Crystal; Symmetry; System; Theory; Result; expt.
MgTlBi; P-62m; -; r²SCAN+rVV10; bulk modulus 36 GPa; -
triclinic CsK(SCN)2; P1; -; DFT-r2SCAN; cell volume per atom 24.7 Å³ per atom; -
tetragonal CoNi3Zn2Al2; P4/mmm; -; DFT-r2SCAN; calculated energy gap 0.00 eV; -
hexagonal LiSc2CoSi2; P-62m; -; DFT-r2SCAN; cell volume per atom 16.0 Å³ per atom; -
orthorhombic ZrCuGe; Pnma; -; DFT-PBE; net magnetization 0.00 μB per atom; -
cubic Zr2Ir6B; Fm-3m; -; DFT-r2SCAN; net magnetization 0.00 μB per atom; -
MgFeF6; C2; -; r²SCAN+U; calculated energy gap 0.63 eV; -
orthorhombic SrMgMn2O6; Pmn21; -; r²SCAN+U; net magnetization 0.00 μB per atom; -
orthorhombic Rb2AgNbS4; Fddd; -; DFT-r2SCAN; enthalpy of formation -1.21 eV per atom; -
CsK2As7; P21; -; DFT-r2SCAN; net magnetization 0.00 μB per atom; -
monoclinic Ni10O11; C2/m; -; r²SCAN+U; enthalpy of formation -1.04 eV per atom; -
tetragonal Lu9Ir2Pb8; P422; -; a learned potential, which relaxed it where DFT didn't; "MLIP-relaxed volume 26.63 Å³ per atom; formation energy (MLIP relaxation, no DFT) -0.507 eV per atom; ML-predicted energy above hull at the ML-relaxed geometry 92 meV atom⁻¹"; -
ZrTi2Cr3Ge3; Amm2; -; DFT-r2SCAN; "theoretical density 6.56 g cm⁻³; energy above the convex hull of competing phases 58 meV atom⁻¹; E_coh per atom 4.59 eV per atom; DOS(EF) 0.41 per eV per atom"; -
rhombohedral Mn3TiO6; R3; -; r²SCAN+U; net magnetization 0.00 μB per atom; -
cubic ZnReCl6; Fm-3m; -; DFT-r2SCAN; enthalpy of formation -0.81 eV per atom; -
monoclinic NaMnFeF7; C2/c; -; r²SCAN+U; cell volume per atom 14.5 Å³ per atom; -
triclinic Cu5Fe3Cr2S10; P1; -; DFT-r2SCAN; cell volume per atom 17.5 Å³ per atom; -
3R-LaCuO2; -; -; DFT-HSE06; calculated direct gap Eg^dir 3.94 eV; -
orthorhombic Sr2ZnBi2; Pmmn; -; DFT-HSE06; calculated energy gap 0.00 eV; -
monoclinic YCuS2; P21/c; -; DFT-r2SCAN; "theoretical density 4.84 g cm⁻³; energy above the convex hull of competing phases -9 meV atom⁻¹; E_coh per atom 5.09 eV per atom"; -
cubic KNiCrF6; F-43m; element: Cr; r²SCAN+U (U by linear response); electronic band gap from r²SCAN with its own on-site U and no intersite V 5.66 eV; -
cubic ZrCu2Zn; Fm-3m; -; DFT-PBE; cell volume per atom 15.0 Å³ per atom; volume = 14.75 Å³/atom (diffraction)
monoclinic GaVF4; C2/m; -; DFT-r2SCAN; cell volume per atom 13.1 Å³ per atom; -
FeSbO4; Cmmm; -; DFT-r2SCAN; "maximum local magnetic moment 3.93 μB; net magnetization 0.00 T; FM stabilisation energy against the most favourable competing order -49 meV per magnetic atom"; -